Calculated properties

r2SCAN+rVV10 gives tetragonal cesium lithium lanthanum iodide (Cs2LiLaI6) (#87) a density of 4.45 g/cm³, an energy above competing phases of 7 meV/atom and a cohesive energy of 3.32 eV/atom. In experiments on Cs2LiLaI6 (elpasolite, Fm-3m), the density is 4.3 g/cm³ (approximate value, Ce-doped).
the learned potential PET-MAD, at its own relaxed structure and not DFT's gives K2NaAuTe (P4/nmm) a volume, as a learned potential alone relaxes it of 34.81 Å³ per atom, a formation energy, as a learned potential alone relaxes it of -0.810 eV per atom and an energy above rivals, as a learned potential alone relaxes it of 79 meV per atom.
HSE06 predicts that rhombohedral BaSr3N2Cl2 (#160) has a computed band gap of 2.37 eV.
r2SCAN, from the optical spectrum predicts that trigonal In4SiP (#164) has a plasma energy of the free electrons of 5.73 eV.
r2SCAN+rVV10 with independent particles and HSE06's gap, at long wavelengths gives orthorhombic silicon monotelluride (SiTe) (#36) a long-wave birefringence by independent particles of 0.202 and a long-wave refractive index by independent particles of 3.27.
r²SCAN predicts that double perovskite La2ZnPtO6 has a share of the lattice thermal conductivity that is tunnelling between modes at 300 K by the Boltzmann equation in r2SCAN of 10 %, a ratio of the lattice thermal conductivity in r2SCAN at 300 K in the best direction to that in the worst of 1.3, a lattice thermal conductivity in r2SCAN at 300 K in the worst direction of 3.46 W/(m K), a mean width of the phonons, as a share of their frequency, in r2SCAN at 300 K of 3.0 %, a lattice thermal conductivity in its best direction at 300 K by the Boltzmann equation in r2SCAN of 4.47 W/(m K) and a free path beyond which half of the heat is carried at 300 K by the Boltzmann equation in r2SCAN of 34.2 nm.
r2SCAN with independent particles and HSE06's gap predicts that monoclinic tin monoxide (SnO) (#14) has an electronic permittivity by independent particles of 5.66, a spread of the onset of absorption between polarisations of 0.47 eV, a limiting solar efficiency of a film 500 nm thick of 12.4 % and an absorption coefficient at 589 nm of 0.00 per μm.
r2SCAN+rVV10 predicts that tetragonal CsCd2AsI2 (#115) has an energy of formation of -0.83 eV/atom.
GGA-PBE predicts that monoclinic lithium aluminum sulfide (LiAlS4) (#14) (compare: mixture) has a volume in PBE of 17.20 Å³ per atom and a formation energy in PBE of -0.741 eV per atom.
r²SCAN gives monoclinic potassium sodium rhodium hydride (KNaRhH5) (#8) a computed band gap of 1.37 eV.
r²SCAN gives tetragonal calcium silver phosphide (CaAg5P) (#139) a resistivity at 300 K of a square wire 8 nm wide in r2SCAN of 38.2 μΩ cm.
r²SCAN gives MgAg6Sn (P-6m2) a net moment of 0.00 μB/atom.
r2SCAN+rVV10 predicts that fluorite-type copper dialuminide has a net moment of 0.00 μB/atom.
r²SCAN gives orthorhombic Pb2OIF (#67) a net moment of 0.00 μB/atom.
the Bethe-Salpeter equation (on r2SCAN's bands) gives orthorhombic cesium palladium iodide (Cs2PdI4) (#71) a binding energy of the lowest singlet exciton by the Bethe-Salpeter equation of 1.756 eV, a height of the first bright exciton above the lowest singlet of 791 meV, a total oscillator strength of the first bright exciton of 0.32 per nm³ and a height of the lowest singlet exciton above the lowest triplet of 475.7 meV.
r²SCAN predicts that orthorhombic CsTl(NO3)2 (#25) has a density of 4.62 g/cm³, an energy above competing phases of 13 meV/atom and a cohesive energy of 3.76 eV/atom.
HSE06 gives tetragonal silver cadmium indium selenide (Ag2Cd5In4Se12) (#82) a computed band gap of 1.34 eV.
r2SCAN+rVV10 gives tetragonal tantalum rhenium technetium antimonide (TaReTcSb) (#129) a density of 15.04 g/cm³, an energy above competing phases of 219 meV/atom, a cohesive energy of 6.44 eV/atom and a states at Fermi level of 0.11 per eV per atom.
r²SCAN gives tetragonal copper germanide (Cu2Ge) (#129) a volume of 13.6 Å³/atom.
r²SCAN gives hexagonal BaYO(BO3) (#174) a density of 4.92 g/cm³ and a cohesive energy of 6.67 eV/atom.
r2SCAN+rVV10 gives cubic sodium iodide (NaI) (#216) (remark: without LO-TO splitting) a top optical phonon of 151 cm-1. Experimentally, NaI (Fm-3m) has a highest zone-centre phonon of 115 cm⁻¹ (film, far-infrared transmission).
r2SCAN+rVV10 gives orthorhombic potassium sodium chloride (K21Na19Cl40) (#44) a net moment of 0.00 μB/atom.
r2SCAN+rVV10 predicts that CrB-type strontium monosilicide has a net moment of 0.00 μB/atom.
r2SCAN+rVV10 gives triclinic Hg3InSe4Br (#1) a volume of 29.4 Å³/atom.
r²SCAN gives cubic intermetallic LaMgAg2 (#225) a net moment of 0.00 μB/atom.
r2SCAN+rVV10 predicts that AuTe2Br (Cmcm) has a volume of 28.8 Å³/atom.
r²SCAN predicts that hexagonal intermetallic BaHgPb (#194) has a computed band gap of 0.00 eV.
r²SCAN predicts that orthorhombic trinickel boride (Ni3B) (#62) has a bulk modulus of 251 GPa.
r²SCAN gives Ti5N3S2 (R-3m) a density of 4.98 g/cm³, an energy above competing phases of 67 meV/atom, a cohesive energy of 6.13 eV/atom and a states at Fermi level of 0.31 per eV per atom.
r²SCAN gives rhombohedral La2CI (#166) a volume of 27.3 Å³/atom.
r²SCAN predicts that hexagonal intermetallic CsAu3 (#191) has a density of 9.23 g/cm³, an energy above competing phases of 19 meV/atom, a cohesive energy of 2.97 eV/atom and a states at Fermi level of 0.19 per eV per atom.
Boltzmann equation in r2SCAN predicts that Mg4HgO5 (R-3m) (temperature: 300) has a mean lattice thermal conductivity at 300 K by the Boltzmann equation in r2SCAN of 14.95 W/(m K), a lattice thermal conductivity in r2SCAN at 300 K in the worst direction of 6.98 W/(m K), a ratio of the lattice thermal conductivity in r2SCAN at 300 K in the best direction to that in the worst of 2.7, a mean width of the phonons, as a share of their frequency, in r2SCAN at 300 K of 1.1 % and a share of the lattice thermal conductivity that is tunnelling between modes at 300 K by the Boltzmann equation in r2SCAN of 4 %.